{"formula": "YTe₂", "sg": "P4/nmm, tetragonal", "xc": "anisotropic Eliashberg theory in PBEsol", "superconducting critical temperature T_c (anisotropic Migdal–Eliashberg) [K]": 1.0}
{"formula": "FeP₃", "sg": "Im-3, cubic", "xc": "DFT-r2SCAN", "calculated VBM–CBM gap [eV]": 0.00}
{"formula": "BiTaO₄", "sg": "C222₁, orthorhombic", "xc": "DFT-r2SCAN", "remark": "without LO-TO splitting", "highest optical phonon frequency at Γ [cm-1]": 899}
{"formula": "NaNO₃", "sg": "Ama2, orthorhombic", "xc": "DFT-r2SCAN", "density ρ [g cm⁻³]": 2.29, "cohesive energy [eV/atom]": 3.85, "measured": "NaNO3 (R-3c): cohesive energy = 1795.4 kJ/mol (enthalpy of atomisation at 298.15 K); NaNO3 (soda niter, R-3c): density = 2.261 g/cm³ (from X-ray cell)"}
{"formula": "Sr₄O₃(O₂)", "sg": "R-3m, rhombohedral", "xc": "DFT-r2SCAN", "volume [Å³ per atom]": 19.2}
{"formula": "ThRh₂B₂", "sg": "I4/mmm, tetragonal", "xc": "DFT-PBEsol", "density ρ [g cm⁻³]": 10.76, "Fermi-level density of states [per eV per atom]": 0.31}
{"formula": "LaGaO₃", "sg": "Imma, orthorhombic", "xc": "DFT-r2SCAN", "optical dielectric constant": 4.65, "frequency of the lowest-lying optic mode at the zone centre [cm-1]": 56, "frequency of the highest optical mode at the Γ point (LO–TO splitting included) [cm-1]": 718, "mean infrared-active phonon frequency [cm-1]": 182}
{"formula": "Tl₂InI₃", "sg": "Cmmm, orthorhombic", "xc": "r2SCAN+rVV10", "average electron effective mass [m_0]": 0.39}
{"formula": "LiLuTe₂", "sg": "R-3m, rhombohedral", "xc": "r2SCAN+rVV10", "frequency of the lowest-lying optic mode at the zone centre [cm-1]": 96, "frequency of the highest optical mode at the Γ point (LO–TO splitting included) [cm-1]": 283, "mean infrared-active phonon frequency [cm-1]": 131}
{"formula": "GaHfTa₂N₂", "sg": "P6₃/mmc, hexagonal", "xc": "DFT-r2SCAN", "bandwidth of hyperbolic dispersion [eV]": 0.00, "chroma in the L*a*b* color space": 4, "lightness in CIE L*a*b* colour space": 81, "colour coordinate a*": 2, "b*": -4, "minimum plasma energy over polarizations [eV]": 3.08}
{"formula": "BaPt₂Cd₄", "sg": "P4₂/mnm, tetragonal", "xc": "PBEsol, at 300 K with vibrations", "vibrationally corrected PBEsol equilibrium volume at room temperature [Å³ per atom]": 22.25, "measured": "volume = 22.34 Å³/atom (293 K, diffraction)"}
{"formula": "Ta₂O₃BrCl₃", "sg": "Cm, monoclinic", "xc": "r2SCAN+D4", "static relative permittivity": 24.0}
{"formula": "Li₄AgCl₅", "sg": "R-3m, rhombohedral", "xc": "r2SCAN+rVV10", "largest principal effective mass of holes [m_0]": 29.46, "splitting between the top two valence bands at the VBM [eV]": 0.23, "smallest splitting between the lowest and next conduction bands near the conduction band minimum [eV]": 2.31, "minimum energy spacing between the highest and second-highest valence bands near the band edge [eV]": 0.13, "splitting between the spin-up and spin-down conduction band minima [eV]": 0.00, "energy separation between the VBM and the opposite-spin valence band edge [eV]": 0.00}
{"formula": "MgZn₂P₂", "sg": "P-3m1, trigonal", "case": "temperature: 300", "xc": "Boltzmann equation in PET-MAD, on a structure that the potential relaxed and DFT didn't", "proportion of lattice thermal conductivity due to interband phonon tunnelling at room temperature (Boltzmann transport, machine-learned interatomic potential) [%]": 7, "4-phonon scattering normalised by total scattering for heat-transporting modes at room temperature (phonon Boltzmann equation, MLFF) [%]": 9, "mean free path above which phonons carry half of the heat at room temperature (Boltzmann transport, machine-learned potential) [nm]": 14.9}
{"formula": "Ta₃Ga₂", "sg": "P4/mbm, tetragonal", "xc": "r2SCAN+rVV10", "net magnetic moment μ [μ_B/atom]": 0.00}
{"formula": "YTeSe", "sg": "P4/nmm, tetragonal", "xc": "DFT-r2SCAN", "net magnetic moment μ [μ_B/atom]": 0.00}